First-principles data

Compound & Space group & Theory & Result & lab value \\
\hline
Ω-U$_{2}$Mo & - & r2SCAN & bulk modulus 184 GPa & - \\
MnIrSi & P$\bar{6}$2m, hexagonal & r2SCAN & E$_{f}$ -0.68 eV atom⁻¹ & - \\
Rb$_{2}$SF$_{6}$ & C2/m, monoclinic & HSE06 & computed minimum direct band gap 6.28 eV & - \\
monoclinic LaMn$_{7}$O$_{12}$ & - & r2SCAN+U & ρ$_{calc}$ 5.65 g/cm^3; signed distance to the hull of all other phases (positive above) 6 meV atom⁻¹; density of states at the Fermi level 0.14 per eV per atom & - \\
FeCr$_{2}$S$_{4}$ & P$\bar{3}$m1, trigonal & PBE & ρ$_{calc}$ 3.91 g/cm^3; signed distance to the hull of all other phases (positive above) 70 meV atom⁻¹; E$_{coh}$ per atom 4.23 eV atom⁻¹; density of states at the Fermi level 0.17 per eV per atom & FeCr2S4 (spinel, Fd-3m): density = 3.83 g/cm³ (experimental density) \\
Co$_{4}$NiCu & P$\bar{6}$, hexagonal & r2SCAN & E$_{f}$ 0.07 eV atom⁻¹ & - \\
Ag$_{2}$ICl & R32, rhombohedral & r2SCAN & mean atomic volume 38.6 Å³/atom & - \\
kermesite (Sb2OS2) & P-1 & r2SCAN+D4 & E$_{f}$ -0.68 eV atom⁻¹ & - \\
K2PtCl6-type Rb$_{2}$PbCl$_{6}$ & - & HSE06 & computed minimum direct band gap 2.66 eV; ρ$_{calc}$ 3.44 g/cm^3; signed distance to the hull of all other phases (positive above) -38 meV atom⁻¹ & - \\
TiOF & Pmn21 & r2SCAN+U & E$_{f}$ -3.40 eV atom⁻¹ & - \\
C2N4TeS & Pc & r2SCAN+D4 & ρ$_{calc}$ 2.96 g/cm^3; signed distance to the hull of all other phases (positive above) 471 meV atom⁻¹ & - \\
rock-salt ZrN & Fm-3m & r2SCAN, from the Fermi surface & ⟨ω$_{p}$⟩ 8.93 eV & ZrN (Fm-3m): plasma energy = 7.35 eV (film, 295 K, Drude-Lorentz fit to published optical spectra) \\